{"formula": "LaAgOS", "sg": "Cmme", "case": "on the lattice of LaAuOS", "xc": "DFT-PBEsol", "remark": "without LO-TO splitting", "top zone-centre optical mode [cm^-1]": 453}
{"formula": "AuGaSe2", "sg": "C2", "case": "on the lattice of AuInSe2", "xc": "DFT-PBEsol", "remark": "without LO-TO splitting", "top zone-centre optical mode [cm^-1]": 213}
{"formula": "calcium ferrite-type In₂SrO₄", "case": "-3% biaxial strain in the (010) plane, other dimensions held", "xc": "DFT-r2SCAN", "remark": "without LO-TO splitting", "top zone-centre optical mode [cm^-1]": 654}
{"formula": "PtAgNaBr₆", "sg": "P312", "xc": "DFT-r2SCAN", "remark": "without LO-TO splitting", "top zone-centre optical mode [cm^-1]": 219}
{"formula": "CoTiSi", "sg": "P6̄2m", "case": "+1.2% uniaxial strain along [11-20]", "xc": "PET-MAD-S 1.6 (machine-learned potential)", "remark": "without LO-TO splitting", "top zone-centre optical mode [cm^-1]": 437}
{"formula": "V4W", "sg": "R-3m", "xc": "DFT-r2SCAN", "remark": "without LO-TO splitting", "top zone-centre optical mode [cm^-1]": 266}
{"formula": "Sr2BeP2", "sg": "Cmc21", "xc": "DFT-PBEsol", "remark": "without LO-TO splitting", "top zone-centre optical mode [cm^-1]": 565}
{"formula": "VTe₂", "sg": "P3̄m1", "case": "+3.6% shear strain between [1-100] and [0001]", "xc": "HSE06+D3(BJ)", "remark": "without LO-TO splitting", "top zone-centre optical mode [cm^-1]": 270}
{"formula": "Ba₂NF", "sg": "R3̄m", "xc": "PET-OMAD-S (machine-learned potential)", "remark": "without LO-TO splitting", "top zone-centre optical mode [cm^-1]": 357}
{"formula": "ordered Ga₀.₂₅Al₀.₇₅As", "sg": "P3m1", "xc": "GFN1-xTB (tight binding)", "remark": "without LO-TO splitting", "top zone-centre optical mode [cm^-1]": 361}
{"formula": "TeAsCl", "sg": "P3m1", "xc": "r²SCAN+D3(BJ)", "remark": "without LO-TO splitting", "top zone-centre optical mode [cm^-1]": 247}
{"formula": "ordered ScClI₁.₅Br₀.₅", "sg": "P1", "xc": "rVV10", "remark": "without LO-TO splitting", "top zone-centre optical mode [cm^-1]": 296}
{"formula": "SAt", "sg": "P-1", "xc": "r²SCAN+D3(BJ)", "remark": "without LO-TO splitting", "top zone-centre optical mode [cm^-1]": 462}
{"formula": "cubic Al₃Ti", "case": "+1.5% shear strain between [110] and [001]", "xc": "PET-MAD-S 1.6 (machine-learned potential)", "remark": "without LO-TO splitting", "top zone-centre optical mode [cm^-1]": 366}
{"formula": "Fe₂Pb₂OS₂F₂", "sg": "I4/mmm", "case": "on the lattice of Ba2Fe2OS2F2", "xc": "PET-OMat-S (machine-learned potential)", "remark": "without LO-TO splitting", "top zone-centre optical mode [cm^-1]": 426}
{"formula": "AlB3As4", "sg": "R3m", "xc": "DFT-PBEsol", "remark": "without LO-TO splitting", "top zone-centre optical mode [cm^-1]": 674}
{"formula": "Cs3Ag3Sb2", "sg": "R-3m", "xc": "DFT-r2SCAN", "remark": "without LO-TO splitting", "top zone-centre optical mode [cm^-1]": 194}
{"formula": "Ti3As4", "sg": "I-43d", "xc": "PET-OMat-S (machine-learned potential)", "remark": "without LO-TO splitting", "top zone-centre optical mode [cm^-1]": 231}
{"formula": "ordered Zn₀.₂₅Hg₀.₇₅S₀.₅Te₀.₅", "sg": "R3m", "xc": "PET-MAD-S 1.6 (machine-learned potential)", "remark": "without LO-TO splitting", "top zone-centre optical mode [cm^-1]": 272}
{"formula": "ZnBaO₂", "sg": "P3₁21", "case": "-3% uniaxial strain along [1-100]", "xc": "rigid-ion Morse (force field)", "remark": "without LO-TO splitting", "top zone-centre optical mode [cm^-1]": 737}
{"formula": "VNi5", "sg": "F-43m", "xc": "DFT-PBEsol", "remark": "without LO-TO splitting", "top zone-centre optical mode [cm^-1]": 496}
{"formula": "half-Heusler IrZrAs", "sg": "F4̄3m", "xc": "PET-OMAD-S (machine-learned potential)", "remark": "without LO-TO splitting", "top zone-centre optical mode [cm^-1]": 214}
{"formula": "RuRb₄O₄", "sg": "C2/m", "xc": "DFT-HSE06", "remark": "without LO-TO splitting", "top zone-centre optical mode [cm^-1]": 717}
{"formula": "SnSi₁₃", "sg": "R3m", "xc": "PET-OMat-S (machine-learned potential)", "remark": "without LO-TO splitting", "top zone-centre optical mode [cm^-1]": 500}
{"formula": "Sr2ZnCd3Sn2Si2", "sg": "C2", "xc": "DFT-r2SCAN", "remark": "without LO-TO splitting", "top zone-centre optical mode [cm^-1]": 311}
{"formula": "InCsS₂", "sg": "I4/mcm", "xc": "PET-OMAD-S (machine-learned potential)", "remark": "without LO-TO splitting", "top zone-centre optical mode [cm^-1]": 329}
{"formula": "KHI₂", "sg": "I4/mcm", "case": "-1.5% biaxial strain in the (001) plane", "xc": "DFT-PBEsol", "remark": "without LO-TO splitting", "top zone-centre optical mode [cm^-1]": 916}
{"formula": "InN", "sg": "F4̄3m", "xc": "AM05", "remark": "without LO-TO splitting", "top zone-centre optical mode [cm^-1]": 438, "measured": "InN (F-43m): highest zone-centre phonon 457 cm⁻¹ (film, Raman scattering)"}
{"formula": "Pt₂Ta₂HfS₁₀", "sg": "C2/m", "case": "+1.5% biaxial strain in the (100) plane", "xc": "rVV10", "remark": "without LO-TO splitting", "top zone-centre optical mode [cm^-1]": 353}
{"formula": "Hg₄BeTe₅", "sg": "I4̄", "xc": "PET-OMAD-S+D3(BJ) (machine-learned potential)", "remark": "without LO-TO splitting", "top zone-centre optical mode [cm^-1]": 450}
{"formula": "In3TeSeS", "sg": "P3m1", "xc": "SevenNet-l3i5 (machine-learned potential)", "remark": "doubtful: it relaxed to a cell whose proportions differ from the given one's by over 8%; without LO-TO splitting", "top zone-centre optical mode [cm^-1]": 165}
{"formula": "HgHI", "sg": "P1", "xc": "optB88-vdW", "remark": "without LO-TO splitting", "top zone-centre optical mode [cm^-1]": 4151}